First-principles data

- B20 manganese monogermanide: PET-OMat-S (machine-learned potential) volume per atom 13.7 A^3/atom
- chalcopyrite ZnSnAs2 (space group I-42d), +1% biaxial strain in the (001) plane: HSE06 volume per atom 25.8 A^3/atom; vs expt.: unstrained ZnSnAs2 (I-42d): volume = 25.04 Å³/atom (diffraction)
- Ga2S2Se (space group #9), -2% (001) biaxial strain: PET-OMat-S (machine-learned potential) lowest zone-center optical phonon frequency (negative if imaginary) 59.91 1/cm
- Sr2LuAsO6 (space group #12): r2SCAN me* 0.41 m_0
- Ta3Nb3As3Sb2P (space group C2): PET-OMat-S (machine-learned potential) G_Hill 79.55 GPa, Young's modulus E in the Hill approximation 203.9 GPa, frequency of the highest optical mode at Γ in the computed cell 335.6 1/cm, alloy formation enthalpy from the Imm2 parent compounds TaNbAsP and TaNbAsSb 40.78 meV atom⁻¹, Poisson's ratio (Voigt–Reuss–Hill average) 0.282, vL (polycrystal) 5.181 km/s
- LuZrPSe (space group R3m): HISS theoretical band-gap energy 0.00 eV
- Mg5Ni (space group #123): PBEsol volume per atom 19.3 A^3/atom
- BaYF5 (space group #123): HLE16 theoretical direct band gap 7.391 eV
- BaSr3Zn2 (space group #99), +2% strain applied along the [001] axis: r²SCAN+SOC volume per atom 39.4 A^3/atom
- SrAl (space group I4/mmm): r²SCAN+rVV10 volume per atom 30.2 A^3/atom
- Rb2ZnSnTe4 (space group #121): PBE0 volume per atom 36.3 A^3/atom
- InAl3N3P (space group #38): PET-OMat-S (machine-learned potential) (remark: without LO-TO splitting) highest optical phonon frequency at Γ 548 1/cm
- TiNbCuAl3 (space group #160): PBEsol bulk modulus 145 GPa
- LiMg2GaS4 (space group I-42m): SevenNet-0 (machine-learned potential) formation energy per atom -1.21 eV atom⁻¹
- BaZrSiO5 (space group #15): r2SCAN me* 1.18 m_0
- Sn2Ge2SSe3 (space group #160): r2SCAN (remark: doubtful: the gap is so narrow that the bands may be inverted) hole conductivity effective mass (directional harmonic mean) 0.315 m_0
- Cu2ZnPbO4 (space group #12): LDA theoretical band-gap energy 0.00 eV
- face-centered cubic palladium, +1.5% (111) biaxial strain: PET-MAD-S 1.6 (machine-learned potential) E(ε) − E(0) 4.752 meV atom⁻¹, avg. in-plane stress (+ = tension) 3.456 GPa
- Sc4Te3 (space group #166): rVV10 bulk modulus 58 GPa
- KScSe2 (space group #166): r2SCAN ⟨ε∞⟩ 5.775, isotropically averaged refractive index n(λ → ∞) 2.403
- EuC2 (space group I4/mmm), +3% biaxial strain in the (001) plane: PET-OMat-S (machine-learned potential) (remark: without LO-TO splitting) highest optical phonon frequency at Γ 1762 1/cm; vs expt.: unstrained EuC2 (C2/c): highest zone-centre phonon = 1837 cm⁻¹ (powder, Raman)
- Mg2PtPd (space group #123): PBEsol lattice constant a 2.988 Å, c-axis length 6.897 Å, ρ 9.439 g/cm^3, mean nearest-neighbour distance 2.726 Å
- Cu2MoBr6 (space group #148), -1.2% (0001) biaxial strain: PBEsol+SOC net spin moment 0.22 μ_B/atom
- Rh (space group P63/mmc), +1% biaxial strain in the (0001) plane: HSE03 DOS near EF (about ±0.2 eV) 1.223 states/eV per atom, ⟨vF⟩ 4.291 10⁵ m/s
- Hf2VCN2 (space group #44), in the Hf2TiCN2 lattice: HSE06 DOS near EF (about ±0.2 eV) 0.374 states/eV per atom
- ScPt6Zn (space group #123): BEEF-vdW DOS near EF (about ±0.2 eV) 0.850 states/eV per atom
- La2Ga2O2Se3S (space group #26): HISS theoretical band-gap energy 3.12 eV
- cesium silver bismuth chloride double perovskite (space group #225), -0.8% (001) biaxial strain: LDA E(ε) − E(0) 1.305 meV atom⁻¹, avg. in-plane stress (+ = tension) -0.649 GPa
- thorium nitride fluoride (space group #166): PBEsol (remark: without LO-TO splitting) highest optical phonon frequency at Γ 561 1/cm
- VPt2Al (space group Fm-3m), on the lattice of VNi2Al: PBEsol (remark: doubtful: two programs disagree under PBEsol) largest on-site spin moment 0.028 μ_B
- Hf2PtS3Se3 (space group P3m1): rVV10 formation energy per atom -1.07 eV atom⁻¹
- WRu2Ir (space group #123): WC volume per atom 14.1 A^3/atom